{"formula": "NbN", "sg": "I41md", "case": "(110) surface, 7.1 Å film", "xc": "HSE06", "calculated minimum direct band gap [eV]": 0.525}
{"formula": "W2S3Te", "sg": "C2/m", "case": "sheet, 1 layer", "xc": "HSE06+D3(BJ)", "calculated minimum direct band gap [eV]": 2.092}
{"formula": "CuMgP", "sg": "F4̄3m, no. 216", "case": "(110) surface plane, 4.1-Å-thick slab", "xc": "HSE06", "calculated minimum direct band gap [eV]": 1.154}
{"formula": "SeSi", "sg": "Cmc2₁, no. 36", "case": "isolated sheet, 3L", "xc": "HISS", "calculated minimum direct band gap [eV]": 1.394, "directionally averaged hole effective mass (harmonic mean) [m₀]": 0.848}
{"formula": "Sc2S3", "sg": "P-3m1", "xc": "GLLB-SC", "calculated minimum direct band gap [eV]": 3.923, "expt.": "Sc2S3 (Fddd): band gap = 2.8 eV"}
{"formula": "CaAuAs", "sg": "P63mc", "case": "(11-20) surface, 4.4 Å film", "xc": "HSE06", "calculated minimum direct band gap [eV]": 1.273}
{"formula": "HfS₄Se₂Sn₂", "sg": "C2/m, no. 12", "xc": "HSE06+D3(BJ)", "calculated minimum direct band gap [eV]": 1.494}
{"formula": "La₂O₆PtZn", "sg": "P2₁/c, no. 14", "case": "(010) surface plane, 8.6-Å-thick slab", "xc": "HISS", "calculated minimum direct band gap [eV]": 2.490}
{"formula": "ordered In₀.₈Al₀.₂P₀.₂Sb₀.₈", "sg": "Imm2, no. 44", "case": "(100) surface plane, 6.7-Å-thick slab", "xc": "HSE06", "calculated minimum direct band gap [eV]": 0.999}
{"formula": "CdNaS₃Sb", "sg": "C2/c, no. 15", "xc": "HISS", "calculated minimum direct band gap [eV]": 3.175}
{"formula": "ordered AgIn₀.₅Ga₀.₅Te₂", "sg": "I4̄2m, no. 121", "case": "(100) surface plane, 9.4-Å-thick slab", "xc": "r2SCAN+D3(BJ)-ATM", "calculated minimum direct band gap [eV]": 0.876, "expt.": "AgIn0.5Ga0.5Te2 (alloy, I-42d): band gap = 1.12 eV (film, 295 K, optical absorption edge)"}
{"formula": "As₂SiSr", "case": "(110)-cut slab, approximately 10 Å thick, indexed in the ordered unit cell, with Bi on the outermost As sites", "xc": "HSE06", "calculated minimum direct band gap [eV]": 1.592}